Computed values

Calculations on tetragonal InGa2P3 (I-4m2) with PET-OMat-S (machine-learned potential) yield a bulk modulus of 69 GPa.

In experiments on AlN (Fm-3m), the bulk modulus is 295 GPa (powder, diamond anvil cell equation of state). With DFT (r2SCAN), we obtain for cubic aluminum nitride (AlN) (Fm-3m) a bulk modulus of 278 GPa.

With PET-OMat-S (machine-learned potential), we obtain for hexagonal Ni7Al2Sn2 (P-6m2) a bulk modulus of 144 GPa.

Calculations on trigonal HgZnSTe (P3m1) with PET-OMat-S (machine-learned potential) yield a bulk modulus of 45 GPa.

Calculations on Sc3C2I (P-3m1) with PET-OMAD-S (machine-learned potential) yield a bulk modulus of 97 GPa.

Calculations on tetragonal InGaP2 (P-4m2) (at the lattice parameters of InGaAs2) with DFT (LDA) yield a bulk modulus of 44 GPa.

Measurements on Ta (Im-3m) find a bulk modulus of 196 GPa (single crystal, 298 K, ultrasonic pulse superposition). With DFT (PBE), we obtain for bcc tantalum a bulk modulus of 196 GPa.

Calculations on InGa2Sb3 (P3m1) with DFT (r2SCAN) yield a bulk modulus of 49 GPa.

Calculations on rhombohedral Ti2Si3C5 (R3m) with DFT (PBE) yield a bulk modulus of 185 GPa.

With PET-MAD-S 1.6 (machine-learned potential), we obtain for cubic Cu4Br3Cl (Pm-3m) a bulk modulus of 66 GPa.

Calculations on cubic Pt3Fe (Pm-3m) (at the lattice parameters of Pt3Sn) with PET-OMat-S (machine-learned potential) yield a bulk modulus of 136 GPa.

With DFT (LDA), we obtain for tetragonal Cs2Na2PBr (P4mm) a bulk modulus of 20 GPa.